[PBE0] monoclinic HfO2 (P21/c): atomic volume = 11.6 A^3/atom; vs experimental value: volume 11.53 Å³/atom (diffraction)
[phonons alone in r²SCAN, at 300 K] NbZn2Ga (P4/mmm), spin-orbit: if heavy: electron-phonon resistivity ρe-ph at T = 300 K = 7.09 μΩ-cm, r2SCAN electron mean free path at 300 K, including any spin-orbit correction = 25.3 nm
[r²SCAN with the coupling to phonons] Sr2Rh5B4 (Fmmm), spin-orbit: if heavy: r2SCAN electronic specific heat coefficient γ, including any spin-orbit correction = 18.50 mJ/(mol K²)
[DFT (r2SCAN)] Pd2Cu3 (P4/m): electrical resistivity at 300 K = 2.6 μΩ-cm
[G0W0 from r²SCAN, with spin-orbit coupling where it matters, averaged at 300 K, over all directions] ordered Ga0.75Al0.25Sb0.5As0.5 (P-4m2), start: r²SCAN, carriers: holes: direction-averaged hole mass from G0W0 = 0.24 mₑ
[DFT (r2SCAN)] ZnSc3N2 (P63/mmc): G-modulus = 63 GPa, Young's modulus E = 162 GPa
[DFT (r2SCAN)] Fe3Ga2Al6 (P-1): maximum magnetic moment on an individual atom = 1.50 Bohr magnetons, magnetisation μ0M = 0.00 T, magnitude of the spin polarization at the Fermi level = 0.00 %, energy of the lowest non-ferromagnetic order relative to the ferromagnetic state = -69 meV per magnetic atom
[G0W0 from r²SCAN, with spin-orbit coupling where it matters, averaged at 300 K, over all directions] ordered Ga0.875Al0.125Sb0.5As0.5 (P2): direction-averaged hole mass from G0W0 = 0.36 mₑ
[hybrid DFT (HSE06)] LiInSb2 (Pca21): computed minimum direct energy gap = 0.26 eV
[DFT (r2SCAN)] Cu24MgAl7S32 (Cm): volumetric mass density = 3.99 g/cc, energy relative to competing phases = 14 meV per atom, E_coh per atom = 3.98 eV/atom, total DOS at the Fermi energy = 0.68 per eV per atom
[Meep, on r²SCAN with the gap of HSE06] Ag2BeSiSe4 (I-42m), gap: HSE06, wavelength: 248, period: 100, width: 30, height: 150: WGP extinction ratio at 248 nm = 32.9 dB, wire-grid polarizer transmittance at 248 nm = 37 %
[hybrid DFT (HSE06)] InSbS (C2/m): computed minimum direct energy gap = 1.89 eV
[DFT (r2SCAN)] cubic CaIn2S4, (100) face: surface energy γ = 0.41 J/m2
[r²SCAN+U] HfVO3 (R-3): computed VBM–CBM gap = 2.39 eV
[r²SCAN+rVV10] CsHoCoSe3 (Cmcm): E_f = -1.47 eV/atom
[DD-RSH-CAM with spin-orbit coupling] AgCu2AlGeS5 (Cc): computed VBM–CBM gap = 2.21 eV
[DFT (r2SCAN)] ScMgAg2 (Fm-3m): atomic volume = 18.9 A^3/atom
[r²SCAN+rVV10] LiMg3PtAg3 (R-3m): E_f = -0.32 eV/atom
[r²SCAN+rVV10] LiIn3GaP3TeS (C2), (101) face: surface energy γ = 0.73 J/m2
[DFT (r2SCAN)] Ag2CdSnSe4 (I-4): E_f = -0.42 eV/atom; vs experimental value: Ag2CdSnSe4 (orthorhombic, Cmc21): formation enthalpy -300.8 kJ/mol (298 K, EMF)
[DFT (r2SCAN)] RaLa2ZnTe5 (I4/mcm): atomic volume = 34.2 A^3/atom
[r²SCAN+rVV10] Ba2HgTeO6 (Fm-3m): computed minimum direct energy gap = 0.40 eV
[r²SCAN+rVV10] CuCdGe3As5 (Cc): E_f = -0.08 eV/atom
[r²SCAN, for the best-conducting or the mean polarisation] Fe7Ni3 (C2/m): lowest plasmon energy for the most conductive or the average polarisation = 7.01 eV